Formula	Symmetry	System	Method	Remark	Result	experiment
GaAlO3	-	Sn incorporated on the Ga sublattice in a sheet, 1 in 7	HSE06	doubtful	ionization potential 7.7 eV	-
WO3	Pm-3m, cubic	-	PBE	-	a 3.821 Å	a = 3.772 Å (powder)
CdHgZnTe3 (010) surface	Imm2, orthorhombic	9.2 Å film	LDA	doubtful: it includes the strain energy of another functional's geometry	surface energy per unit area 0.3 J m⁻²	-
FeCoB	Fmmm	-	r2SCAN+rVV10	-	magnetic moment per atom 1.2 μB/atom	-
Ge2BiSbTeSe4	Cm	-	r2SCAN	doubtful: it includes the strain energy of another functional's geometry	heat of formation -0.2 eV atom⁻¹	-
LiLa4AuO8	Cmmm, orthorhombic	Sr incorporated on the La sublattice (site 2 of 2), 1 in 8	PBEsol	doubtful: the moment doesn't fit the electron count, so bands are partly filled on this k-mesh	total spin magnetic moment of the cell 0.814 Bohr magnetons; largest on-site spin moment 0.052 Bohr magnetons	-
MnFeNi	P3m1, trigonal	-	MEAM (force field)	-	compression modulus 164 GPa	-
K4ZnP2	R-3m, rhombohedral	neutral vacant P site, under +1% of biaxial strain in the (0001) plane, 28-atom cell	PBE0	doubtful	calculated largest gap near EF 1.258 eV; total spin magnetic moment of the cell 1 Bohr magnetons	-
YGa2 (11-20) surface	P6/mmm, hexagonal	8.5 Å film	PBE	-	density of states N(E) averaged over approximately EF ± 0.2 eV 0.771 states/eV per atom	-
Ir2PtNiSi4	Pm, monoclinic	-	LDA	-	density of states N(E) averaged over approximately EF ± 0.4 eV 0.250 states/eV per atom	-
Mg3CuAg4	C222, orthorhombic	-	LDA	-	density of states N(E) averaged over approximately EF ± 0.4 eV 0.281 states/eV per atom; mixing energy relative to Mg3Cu5 and Mg3Ag5 in the C222 structure 12.49 meV per atom	-
zinc-blende GaP (110) surface	F-43m, cubic	5.8 Å film	PBE+SOC	-	electron affinity 5.0 eV	electron affinity 3.45 eV (single crystal, (110) face, cleaved surface, approximate preliminary value, photoemission)
LaPd2As2	I4/mmm, tetragonal	neutral Pd-on-La antisite defect, 25-atom cell	PBE	-	density of states N(E) averaged over approximately EF ± 0.4 eV 0.442 states/eV per atom	-
MoSSe	P-3m1, trigonal	two-dimensional crystal, 2 layers	PBE0@PBE	-	calculated energy gap 2.0 eV	MoSSe (Janus 1H monolayer, P3m1): optical gap 1.75 eV (monolayer, 77 K, photoluminescence)
Mg2Bi (010) surface	Amm2, orthorhombic	3.5 Å film	PBEsol+D3	-	density of states N(E) averaged over approximately EF ± 0.2 eV 0.290 states/eV per atom	-
Zn2TeS	P-4m2, tetragonal	-	HSE06	-	calculated energy gap 1.7 eV	ZnS0.5Te0.5 (alloy): band gap 2.36 eV